DFT results

defect chalcopyrite HgIn$_2$Te$_4$ was studied in PBEsol, where its ΔH$_f$ equals -0.27 eV/atom.
TiAl (titanium monoaluminide) (space group R$\bar{3}$m, #166) was studied in r2SCAN, where its ΔH$_f$ equals -0.20 eV/atom. As measured, TiAl (P4/mmm) has a formation enthalpy of -75 kJ/mol.
Nb$_3$W$_3$Al$_2$ intermetallic (space group R32, #155) was studied in PBEsol, where its ΔH$_f$ equals -0.12 eV/atom.
CuIn intermetallic (space group R$\bar{3}$m, #166) was studied in revPBE (remark: doubtful: it includes the strain energy of another functional's geometry), where its ΔH$_f$ equals 0.19 eV/atom.
cobalt vanadium nitride (CoVN$_2$) (space group R$\bar{3}$m, #166) was studied in MACE-MPA-0 (machine-learned potential), where its ΔH$_f$ equals -0.30 eV/atom.
yttrium scandium gallium nitride (Y$_3$Sc$_2$GaN$_6$) (space group Cm, #8) was studied in PET-MAD-S 1.6 (machine-learned potential), where its ΔH$_f$ equals -1.70 eV/atom.
NbBGe$_2$ (space group R3m, #160) was studied in LDA (remark: doubtful: it includes the strain energy of another functional's geometry), where its ΔH$_f$ equals 0.14 eV/atom.
lanthanum aluminum scandium oxide (LaAlSc$_2$O$_6$) (space group P$\bar{3}$m1, #164) was studied in MS2 (remark: doubtful: it includes the strain energy of another functional's geometry), where its ΔH$_f$ equals -3.11 eV/atom.
Within r2SCAN, ordered Ga$_{0.625}$Al$_{0.375}$S (space group P3m1, #156) (remark: doubtful: it includes the strain energy of another functional's geometry) is found to have a ΔH$_f$ of -0.89 eV/atom.
A two-dimensional crystal of ordered AlSe$_{0.5}$S$_{0.5}$ was studied in PBEsol, where its ΔH$_f$ equals -0.75 eV/atom.
Re2SeTe3 (space group Imm2) was studied in PBE (remark: doubtful: it includes the strain energy of another functional's geometry), where its ΔH$_f$ equals 0.16 eV/atom.
Within optB88-vdW, hafnium zirconium tin oxide (HfZr$_2$SnO$_8$) (space group I$\bar{4}$2m, #121) (remark: doubtful: it includes the strain energy of another functional's geometry) is found to have a ΔH$_f$ of -3.25 eV/atom.
zirconium tungsten selenide (ZrWSe$_4$) (space group Pc, #7) was studied in r2SCAN, where its ΔH$_f$ equals -0.68 eV/atom.
Pt10In2CS (space group Pmmm) was studied in PBE, where its ΔH$_f$ equals 0.02 eV/atom.
Within MACE-MPA-0 (machine-learned potential), ordered W$_{0.5}$Mo$_{0.5}$ (space group P4/mmm, #123) is found to have a ΔH$_f$ of 0.00 eV/atom.
Within PBE, CrN (chromium(III) nitride) (space group P6$_3$/mmc, #194) is found to have a ΔH$_f$ of -0.50 eV/atom. Experimentally, CrN (Fm-3m) has a formation enthalpy of -117 kJ/mol (298 K, Kubaschewski thermochemical tables).
Within PET-OMAD-S (machine-learned potential), Zn2SnTe3 (space group P3m1) (remark: doubtful: it includes the strain energy of another functional's geometry) is found to have a ΔH$_f$ of -0.24 eV/atom.
Within PBE+D3(BJ), GeHg$_2$SnO$_5$ (space group P3m1, #156) is found to have a ΔH$_f$ of -0.91 eV/atom.
Within PBEsol, BaSnP$_2$O$_8$ (space group P$\bar{3}$m1, #164) is found to have a ΔH$_f$ of -2.43 eV/atom.
Within PET-MAD-S 1.6 (machine-learned potential), TlNbCGe (space group R3m, #160) is found to have a ΔH$_f$ of 0.41 eV/atom.
Cd3ZnSn2O8 (space group Pm) was studied in SevenNet-l3i5 (machine-learned potential), where its ΔH$_f$ equals -1.34 eV/atom.
In4GaAsSb4 (space group R-3m) was studied in PET-OMat-S (machine-learned potential), where its ΔH$_f$ equals 0.03 eV/atom.
Within revTPSS, CsSb (cesium monoantimonide) (space group P6$_3$/mmc, #194) (remark: doubtful: it includes the strain energy of another functional's geometry) is found to have a ΔH$_f$ of 0.60 eV/atom.
Within r2SCAN, ordered In$_{0.25}$Ga$_{0.375}$Al$_{0.375}$N (space group Pm, #6) (remark: doubtful: it includes the strain energy of another functional's geometry) is found to have a ΔH$_f$ of -0.78 eV/atom.
tantalum niobium carbide (Ta$_2$Nb$_4$C$_3$) (space group P$\bar{3}$m1, #164) was studied in PET-OMat-S (machine-learned potential), where its ΔH$_f$ equals -0.55 eV/atom.
MoN (molybdenum mononitride) (space group P$\bar{6}$2m, #189) was studied in PBE, where its ΔH$_f$ equals -0.21 eV/atom. Experimentally, MoN (phase not stated) has a formation enthalpy of -17 kcal/mol, or -0.369 eV/atom.
Within PBEsol, ZnGeCS (space group Pmm2) is found to have a ΔH$_f$ of 0.12 eV/atom.
Within r2SCAN, LaYN2 (space group P4/mmm) is found to have a ΔH$_f$ of -1.72 eV/atom.
ordered Hf$_{0.25}$Zr$_{0.75}$O$_2$ (space group Amm2, #38) was studied in r2SCAN (remark: doubtful: it includes the strain energy of another functional's geometry), where its ΔH$_f$ equals -3.80 eV/atom.
Within PBE, AgAu$_3$InBi intermetallic (space group P$\bar{6}$m2, #187) is found to have a ΔH$_f$ of 0.04 eV/atom.
Ga$_2$AlSbAs$_2$ (space group Pm, #6) was studied in MACE-MPA-0 (machine-learned potential), where its ΔH$_f$ equals -0.30 eV/atom.
tungsten titanium oxide (WTiO$_4$) (space group Cmmm, #65) was studied in LDA (remark: doubtful: it includes the strain energy of another functional's geometry), where its ΔH$_f$ equals -2.80 eV/atom.